Computed values

At the MACE-MPA-0 (machine-learned potential) level, Si₃Sb₄ (Fd-3m) shows an energy of formation of 0.32 eV per atom.
At the GGA-PBE level, AgSn₂ (P6/mmm) (external pressure of 2 GPa) shows a density of states within about 0.2 eV of the Fermi level of 0.414 states/eV per atom.
According to PET-MAD-S 1.6 (machine-learned potential), NaHfAl₄ (Pm) has an energy of formation of 0.02 eV per atom.
According to GGA-PBEsol, SnSi₆Ge₇ (R3) ((0001)-plane biaxial strain: +1.6%) has a strain normal to the (0001) plane of -0.648 %.
According to PBEsol+D3(BJ), GaBP₂ (R3m) ((0001)-plane biaxial strain: +1.6%) has a hole mass (harmonic mean over directions) of 0.257 m_e, an energy relative to the unstrained cell of 5.736 meV/atom and a mean in-plane stress, positive in tension of 3.643 GPa.
At the MACE-MPA-0 (machine-learned potential) level, CrNiAs (P-62m) ((0001)-plane biaxial strain: -3.6%) shows a volume of 12.9 Å³ per atom. Experiment gives unstrained CrNiAs (P-62m) a volume of 13.09 Å³/atom (diffraction).
At the PET-OMat-S+D3(BJ) (machine-learned potential) level, Pd₃Nb₂S₈ (Pbam) shows a bulk modulus of 38 GPa.
According to PET-OMAD-S (machine-learned potential), ordered CdTe₀.₇₅Se₀.₂₅ (P-43m) has a volume of 32.7 Å³ per atom.